{"formula": "C15 LaNi2", "experiment": "volume = 16.80 Å³/atom (diffraction)", "xc": "BLYP", "volume per atom [Å³ per atom]": 17.9}
{"formula": "hcp Au", "sg": "P63/mmc", "experiment": "volume = 17.77 Å³/atom (diffraction)", "xc": "EAM (force field)", "volume per atom [Å³ per atom]": 17.0}